Calculated properties

Al₂Zn₃O₆ in #160 by DD-RSH-CAM → calculated widest gap near the Fermi level 5.350 eV, calculated gap between filled and empty levels 5.350 eV
Ga₄Ti₂La (101) in #139, d_slab = 12.7 Å by HISS → density of states within about 0.2 eV of the Fermi level 0.525 states/eV per atom
BaPt4Si4 in I4/m, La substituting for Ba, 1 in 4 by r2SCAN+SOC (remark: doubtful: it includes the strain energy of another functional's geometry) → substitution energy 0.0 eV
wolframite indium orthotantalate in #13, Si(O) (next to 1 In and 2 Ta), on 1 of 16 sublattice sites by GW (G0W0@r2SCAN) → calculated gap between filled and empty levels 2.383 eV
Co₂PdGe₂ in #127 by PET-OMat-S (machine-learned potential) (remark: without LO-TO splitting) → highest zone-center phonon frequency 298 cm⁻¹
Al3PAs2 in Imm2, (010) surface, 6.0 Å film by r2SCAN → ionization potential 5.8 eV
fluorite plutonium(IV) oxide, V(O)⁰, Pu-rich limit, 24-atom supercell by r2SCAN → formation energy -2.5 eV
AlZnRhIr in #216, Ag(Rh), on 1 of 8 sublattice sites by optPBE-vdW → density of states within about 0.4 eV of the Fermi level 0.283 states/eV per atom
PdTl₂Br₄ in #123, V(Br)⁰, 28 atoms/cell by LDA → net spin moment of the cell 0.999 μB, largest spin moment on one atom 0.606 μB
Mn2Ga2Sn, (0001) film, about 15 Å thick (on the ordered crystal's own axes), with Cd for the outermost Ga by PBEsol → density of states within about 0.2 eV of the Fermi level 0.660 states/eV per atom, spin polarisation near the Fermi level -7.52 %, largest spin moment on one atom 2.590 μB
W₃TaS₅Se₃ in #6, V(S)⁰ (site 2 of 5), 24-atom supercell, referenced to the pure elements by HSE06+D3(BJ) (remark: doubtful: it includes the strain energy of another functional's geometry) → formation energy 4.4 eV
Cs₂SeS₂ in #36, Cl(S), on 1 of 12 sublattice sites by HSE06 → lattice constant a 7.990 Å, lattice constant b 11.07 Å, lattice constant c 8.357 Å, mean distance from the doped site to its nearest neighbour 3.343 Å, change in volume per atom 0.653 %
lanthanum aluminum oxide (LaAlO₃) in #11 by PBEsol → volume 14 Å³ per atom [measured: LaAlO3 (Pm-3m): volume 11.11 Å³/atom (diffraction)]
Cu₄AgCo (110) in #99, d_slab = 5.5 Å by WC → work function 4.3 eV
CuAu₂ (10-10) in #189, d_slab = 19.5 Å by vdW-DF3-opt1 (remark: doubtful: it includes the strain energy of another functional's geometry) → surface energy 1.3 J/m²
ZrPo in #194 by r2SCAN+SOC → density of states within about 0.2 eV of the Fermi level 0.336 states/eV per atom
lithium sulphate (Li₂SO₄) in #63, Li(S)⁰, 42-atom supercell, referenced to the pure elements by r2SCAN+rVV10 (remark: doubtful: it includes the strain energy of another functional's geometry) → formation energy 10.5 eV
Al₅W in #182, Au(Al) (site 1 of 3), on 1 of 30 sublattice sites by r2SCAN → density of states within about 0.4 eV of the Fermi level 0.265 states/eV per atom
Al₈Nb in #12, near configuration by vdW-DF3-opt1 → density of states within about 0.4 eV of the Fermi level 0.474 states/eV per atom
Zn₂Ca₃Sr₂ in #12 by LDA (remark: without LO-TO splitting) → highest zone-center phonon frequency 178 cm⁻¹
hcp aluminium (10-11), d_slab = 19.6 Å by rev-vdW-DF2 → density of states within about 0.2 eV of the Fermi level 0.404 states/eV per atom
RuVTi in #107, W(Ti), on 1 of 9 sublattice sites by r2SCAN+SOC → density of states within about 0.4 eV of the Fermi level 0.490 states/eV per atom
Zn₇Cu₂La₃ in #12, Ni(Cu), on 1 of 6 sublattice sites by PBEsol → substitution energy -0.2 eV
1T-platinum(IV) selenide in #164 by r2SCAN+rVV10 → density of states within about 0.4 eV of the Fermi level 0.220 states/eV per atom